{"compound": "Ag2CuSbSe4", "space_group": "I-42m", "method": "PBEsol", "lowest Γ-point phonon frequency excluding acoustic modes (imaginary reported as negative) [cm⁻¹]": 39.47}
{"compound": "Sc5Sb4Se", "space_group": "Immm", "system": "(001) surface, 10.1 Å film", "method": "LDA", "average DOS within approximately ±0.2 eV of the Fermi level [states/eV per atom]": 0.423}
{"compound": "TiRh2Si", "space_group": "I4/mmm", "system": "neutral Rh on the Ti site (Rh(Ti)), 32 atoms per supercell", "method": "r²SCAN", "average outward relaxation of the first-neighbor shell around the defect [angstrom]": -0.007, "largest displacement magnitude among host-lattice atoms [angstrom]": 0.128}
{"compound": "YZr3Al8", "space_group": "R3m", "system": "neutral Zr vacancy (V(Zr)) (next to 12 Al, 3 Y and 1 Zr), 36-atom supercell, referenced to the pure elements", "method": "MACE-MPA-0 (machine-learned potential)", "ΔE_f [eV]": 2.26}
{"compound": "TaMoN", "space_group": "P4/nmm", "system": "N-site B (B(N)), 1/8 substitution", "method": "v2-sregTM", "average DOS within approximately ±0.4 eV of the Fermi level [states/eV per atom]": 0.292}
{"compound": "InBiO4", "space_group": "Cmmm", "system": "O-site Cl (Cl(O)) (next to 2 Bi and 1 In), 1/16 substitution", "method": "MACE-MPA-0 (machine-learned potential)", "substitution energy E_sub [eV]": 0.85}
{"compound": "Ru3GeSi2", "space_group": "P4/mmm", "method": "PET-MAD-S 1.6 (machine-learned potential)", "average volume per atom [Å³/atom]": 12.8}
{"compound": "Na2TiNi2S4", "space_group": "C2/m", "method": "HSE06", "remark": "doubtful: it includes the strain energy of another functional's geometry", "formation energy from the elements [eV/atom]": -1.00}
{"compound": "Pb5SnS6", "space_group": "C2/m", "system": "neutral S on the Pb site (S(Pb)) (site 1 of 3), 36 atoms per supercell", "method": "HSE06", "computed widest gap in the density of states around E_F [eV]": 0.906, "computed HOMO-LUMO gap [eV]": 0.906}
{"compound": "Pd2AgSn", "space_group": "P4/mmm", "system": "neutral Pd-on-Sn antisite, 32-atom cell", "method": "HSEsol", "average DOS within approximately ±0.4 eV of the Fermi level [states/eV per atom]": 0.306}
{"compound": "Ba7GaBi2O2", "space_group": "I4/mmm", "system": "(001) surface, 14.4 Å film", "method": "r²SCAN", "γ_surf [J/m2]": 0.33}
{"compound": "Ta2Nb2Mn", "space_group": "I4/mmm", "system": "(110) surface, 8.9 Å film", "method": "PBEsol", "average DOS within approximately ±0.2 eV of the Fermi level [states/eV per atom]": 1.086}
{"compound": "(001)-oriented Ti2TaGe6 surface", "space_group": "C222", "system": "13.5 Å thick film", "method": "rev-vdW-DF2", "average DOS within approximately ±0.2 eV of the Fermi level [states/eV per atom]": 0.674}
{"compound": "PtS2", "space_group": "P63mc", "system": "freestanding sheet, 1L", "method": "TASK", "ionisation energy [eV]": 6.65}
{"compound": "Au3InSbBi", "space_group": "P21/m", "method": "HSE06", "remark": "doubtful: it includes the strain energy of another functional's geometry", "formation energy from the elements [eV/atom]": -0.03}
{"compound": "Sb2AsSe2", "space_group": "C2/m", "method": "r2SCAN+D3(BJ)", "lattice constant a [angstrom]": 11.13, "cell parameter along the b axis [angstrom]": 4.030, "cell parameter along the c axis [angstrom]": 12.96}
{"compound": "NbIr", "space_group": "P4/mmm", "system": "Rh substituting for Nb, 25% Rh", "method": "HISS", "average DOS within approximately ±0.4 eV of the Fermi level [states/eV per atom]": 0.370}
{"compound": "(110)-oriented Pt2Ni3Al5 surface", "space_group": "P2/m", "system": "8.2 Å thick film", "method": "HSE06", "computed band gap E_g [eV]": 0.00}
{"compound": "Ni7GaAs2", "space_group": "I4/mmm", "system": "As-site P (P(As)), 1/10 substitution", "method": "PBEsol", "substitution energy E_sub [eV]": -1.05}
{"compound": "ordered Ta0.125Nb0.875As0.125P0.875", "space_group": "P2", "system": "neutral As on the Nb site (As(Nb)) (site 3 of 5), 32 atoms per supercell", "method": "r²SCAN", "average DOS within approximately ±0.4 eV of the Fermi level [states/eV per atom]": 0.329}
{"compound": "TiNb3C2N2", "space_group": "R3m", "system": "neutral Ti vacancy (V(Ti)), 32-atom supercell, referenced to the pure elements", "method": "PET-MAD-S 1.6 (machine-learned potential)", "ΔE_f [eV]": 4.71}
{"compound": "(001)-oriented YAl surface", "space_group": "Cmcm", "system": "8.8 Å thick film", "method": "MACE-MPA-0 (machine-learned potential)", "γ_surf [J/m2]": 1.14}
{"compound": "La2Cu6P3", "space_group": "P31m", "system": "neutral P-on-Cu antisite (7-fold site), 33-atom cell, from the pure elements", "method": "r²SCAN", "ΔE_f [eV]": 0.41}
{"compound": "Sn6GeO8", "space_group": "P63mc", "method": "r²SCAN", "lattice constant a [angstrom]": 7.451, "cell parameter along the c axis [angstrom]": 12.07}
{"compound": "Ca2ZnNBi", "space_group": "P21/m", "method": "MACE-MPA-0 (machine-learned potential)", "remark": "doubtful: it relaxed to a cell whose proportions differ from the given one's by over 8%", "average volume per atom [Å³/atom]": 22.8}
{"compound": "(110)-oriented Rh3Pt surface", "space_group": "P4/mmm", "system": "5.7 Å thick film", "method": "PBEsol", "remark": "doubtful", "average DOS within approximately ±0.2 eV of the Fermi level [states/eV per atom]": 1.518}
{"compound": "(100)-oriented MgPd2Ag6 surface", "space_group": "C2/m", "system": "11.5 Å thick film", "method": "r²SCAN", "WF [eV]": 4.11}
{"compound": "Cr3Si-type Ti3Pt", "system": "Ti-site Mo (Mo(Ti)), 1/24 substitution", "method": "r2SCAN+SOC", "substitution energy E_sub [eV]": 0.09}
{"compound": "BaZnOS", "space_group": "P3m1", "method": "PET-OMAD-S+D3(BJ) (machine-learned potential)", "average volume per atom [Å³/atom]": 20.3, "measured": "BaZnOS (Cmcm): volume = 19.47 Å³/atom (240 K, diffraction)"}
{"compound": "(100)-oriented Tm2Au2In surface", "space_group": "P4/mbm", "system": "3.9 Å thick film", "method": "PBEsol", "γ_surf [J/m2]": 1.08}
{"compound": "Ga4Al4Te3Se5", "space_group": "P3m1", "system": "Sb substituting for Te (site 1 of 3), 1 in 9", "method": "r2SCAN+rVV10", "remark": "doubtful", "total magnetic moment per cell [μB]": 0.419, "max. atomic spin moment m_s [μB]": 0.061}
{"compound": "BaSr4La", "space_group": "Amm2", "method": "HSE03", "computed band gap E_g [eV]": 0.00}